A neutral Ca$_{\mathrm{i}}$ center in Ca$_3$Ag$_2$Al$_9$ (space group No. 12) (simulation box of 28 atoms) was studied in DFT-r2SCAN, where its density of states within about 0.4 eV of the Fermi energy equals 0.326 states/eV per atom.
InAl7P4As4 (space group Pm) was studied in DFT-r2SCAN, where its lattice parameter a equals 6.876 Å, its b equals 3.973 Å and its lattice parameter c equals 13.07 Å.
Within DFT-PBEsol, a neutral V$_{\mathrm{Co}}$ center (site 1 of 3) in Co$_6$NiSi$_7$ (space group No. 12) (28-atom supercell, elemental reference states) is found to have a ΔE$_f$ of 0.90 eV.
A neutral Ca$_{\mathrm{La}}$ center in CaLaY$_2$Ru (space group No. 123) (simulation box of 30 atoms) was studied in DFT-HSE06, where its density of states within about 0.4 eV of the Fermi energy equals 0.753 states/eV per atom.
Within DFT-r2SCAN, monoclinic Ca2FeMoO6(010) surface (space group P2_1/c, no. 14) (8.3 Å film) (remark: doubtful) is found to have a density of states within about 0.2 eV of the Fermi energy of 0.199 states/eV per atom, a near-E$_F$ spin polarization of -100 % and a maximum local spin moment of 3.556 μ_B.
LaPd2Ga (space group P63/mmc) was studied in HISS, where its calculated band gap E$_g$ equals 0.00 eV.
Within HSE12s, a neutral Ga$_{\mathrm{As}}$ center (site 4 of 6) in In$_2$Ga$_5$As$_6$Sb (space group No. 44) (simulation box of 28 atoms) (remark: doubtful: the moment doesn't fit the electron count, so bands are partly filled on this k-mesh) is found to have a calculated maximum bandgap in the neighbourhood of the Fermi energy of 0.297 eV, a calculated energy of the lowest unoccupied state relative to the highest occupied state of 0.000 eV, a net magnetic moment of the simulation cell (spin only) of 1.25 μ_B and a maximum local spin moment of 0.244 μ_B.
Within DFT-PBEsol, a neutral Ir$_{\mathrm{Al}}$ center in LiNbIrAl (space group No. 216) (simulation box of 32 atoms) (remark: doubtful: the moment doesn't fit the electron count, so bands are partly filled on this k-mesh) is found to have a net magnetic moment of the simulation cell (spin only) of 2.777 μ_B and a maximum local spin moment of 0.841 μ_B.
A neutral V$_{\mathrm{O}}$ center (next to 2 Bi and 1 Pt) in NiPtBi$_2$O$_8$ (space group No. 10) (simulation box of 24 atoms) was studied in DFT-PBEsol, where its density of states within about 0.4 eV of the Fermi energy equals 0.411 states/eV per atom, its near-E$_F$ spin polarization equals -3.82 %, its net magnetic moment of the simulation cell (spin only) equals 1.226 μ_B and its maximum local spin moment equals 0.814 μ_B.
Within DFT-HSE06, a neutral Zn$_{\mathrm{Te}}$ center in Zn$_4$Se$_3$Te (space group No. 121) (simulation box of 32 atoms) (remark: doubtful: a hybrid seldom loses a moment, so this one has probably kept a false state from its start) is found to have a calculated maximum bandgap in the neighbourhood of the Fermi energy of 1.463 eV, a calculated energy of the lowest unoccupied state relative to the highest occupied state of 0.000 eV, a net magnetic moment of the simulation cell (spin only) of 0.000 μ_B and a maximum local spin moment of 0.000 μ_B.
A sheet of ZrS2IBr (space group P-1) (1 layer) was studied in TM (remark: doubtful: it includes the strain energy of another functional's geometry), where its formation enthalpy equals -1.27 eV atom⁻¹.
Within DFT-r2SCAN, the (100) surface of D022 NbAl3 (space group I4/mmm) (5.7 Å film) is found to have a workfunction of 4.44 eV.
The (101) surface of Ti2Ge (space group P4/nmm) (9.7 Å film) was studied in DFT-HSE06 (remark: doubtful: it includes the strain energy of another functional's geometry), where its E$_{surf}$ equals 2.39 J/m^2.
AgGaSe$_2$ (space group No. 33) was studied in DFT-r2SCAN, where its atomic volume equals 25.0 Å^3/atom. In experiments on AgGaSe2 (I-42d), the volume is 24.42 Å³/atom (diffraction).
a (100)-oriented LaAuZn$_2$In surface (space group No. 119) (t$_{film}$ = 4.4 Å) was studied in DFT-r2SCAN, where its E$_{surf}$ equals 0.95 J/m^2.
Within N12, the (001) surface of Ca3TaN3 (space group Cmcm) (12.7 Å film) is found to have an electron affinity of 2.50 eV.
Mg$_2$La$_3$Pt$_2$AuIn (space group No. 38) was studied in DFT-r2SCAN, where its lattice parameter a equals 4.228 Å, its b equals 13.33 Å and its lattice parameter c equals 7.708 Å.
a (11-20)-oriented MgZn$_3$Se$_3$Te surface (space group No. 160) (t$_{film}$ = 10.3 Å) was studied in DFT-PBEsol, where its calculated E$_g$^dir equals 1.760 eV.
Within EAM (force field), a (11-20)-oriented PtPd$_3$ surface (space group No. 187) (t$_{film}$ = 8.2 Å) is found to have an E$_{surf}$ of 1.99 J/m^2.
Within DFT-r2SCAN, a (11-20)-oriented HfTi$_2$C$_2$ surface (space group No. 166) (t$_{film}$ = 7.9 Å) is found to have an average nearest-neighbour interatomic distance of 2.069 Å, a slab thickness between the outermost nuclei of 6.204 Å and a minimum interatomic distance of 1.969 Å.
Within DFT-r2SCAN, I substituting for Cl in K4MnCl6 (space group Im-3m) (1 in 18) is found to have a net magnetic moment of the simulation cell (spin only) of 15 μ_B and a maximum local spin moment of 4.571 μ_B.
Within DFT-PBEsol, Cs$_2$NiH$_4$ (space group No. 139) is found to have an electron effective mass m* of 0.55 m_e.
Within DFT-HSE06, MgSnFeF6 (space group C2) is found to have a minimum interatomic distance of 1.970 Å.
Within DFT-PBEsol, a (100)-oriented Cs$_2$UO$_4$ surface (space group No. 139) (t$_{film}$ = 6.5 Å) is found to have an electron affinity of 2.64 eV.
Within DFT-r2SCAN, Ta substituting for V (10-fold site) in VNi (space group Pnma) (1 in 16) is found to have a lattice parameter a of 9.599 Å, a b of 3.963 Å, a lattice parameter c of 5.011 Å, an avg. dopant–NN distance (10 neighbors) of 2.566 Å and a relative change in volume per atom of 1.388 %.
willemite-type Zn$_2$GeO$_4$ was studied in rigid-ion Morse (force field), where its atomic volume equals 13.2 Å^3/atom. Measurements on it find a volume of 13.41 Å³/atom (diffraction).
Within DFT-PBEsol, AuO (space group No. 15) is found to have a formation enthalpy of -0.07 eV atom⁻¹.
Ca$_3$Cu$_2$Ni$_2$As$_4$ (space group No. 164) was studied in DFT-PBEsol, where its density of states within about 0.4 eV of the Fermi energy equals 0.376 states/eV per atom.
A neutral Al$_{\mathrm{S}}$ center (2-fold site) in Al$_2$S$_3$ (space group No. 109) (in the sulfur-rich limit, using a cell of 40 atoms) was studied in DFT-r2SCAN, where its ΔE$_f$ equals 7.73 eV.
The (100) surface of CaIr2GaSi (space group P4/nmm) (4.1 Å film) was studied in DFT-HSE06, where its calculated band gap E$_g$ equals 0.00 eV.
Within HISS+SOC, tetragonal Tl2HgSnTe4(100) surface (space group I-42m, no. 121) (8.4 Å film) is found to have a calculated E$_g$^dir of 1.390 eV.
a (100)-oriented YbAu$_2$Si$_2$ surface (space group No. 139) (t$_{film}$ = 8.5 Å) was studied in DFT-PBEsol, where its calculated band gap E$_g$ equals 0.00 eV.